First-principles data

## wurtzite CdTe (P6_3mc, hexagonal)
optB88-vdW results
volume: 36.8 Å^3/atom
expt.: CdTe (F-43m): volume 34.01 Å³/atom (diffraction)

## NaBiO2 (P2_1/m, monoclinic)
PBE results
volume: 19.1 Å^3/atom
expt.: NaBiO2 (C2/c): volume 15.60 Å³/atom (diffraction)

## Pd3IrCo12 (P-6m2, hexagonal)
SevenNet-l3i5 (machine-learned potential) results
volume: 12.2 Å^3/atom

## Al2Ga6PAs7 (Cm)
revPBE results
volume: 24.0 Å^3/atom

## RuNiSi2 (P2_1, monoclinic)
PBEsol results
volume: 11.9 Å^3/atom

## GeC3Si16 (P1, triclinic)
PBE results
volume: 17.0 Å^3/atom

## TiSnPt2S2Se6 (Cm, monoclinic)
LDA results
volume: 20.8 Å^3/atom

## Mg8LaPr3 (P-4m2, tetragonal)
PBE results
volume: 27.9 Å^3/atom

## chalcopyrite CuAlSe2 (I-42d, tetragonal)
PET-OMAD-S (machine-learned potential) results
volume: 21.3 Å^3/atom
expt.: volume 21.54 Å³/atom (diffraction)

## zincblende SnGe
PBE results
volume: 30.3 Å^3/atom

## LiCoAs (P4/nmm, tetragonal)
r2SCAN results
volume: 14.0 Å^3/atom

## Sb3GaSe4Te2 (Cm)
rev-vdW-DF2 results
volume: 27.8 Å^3/atom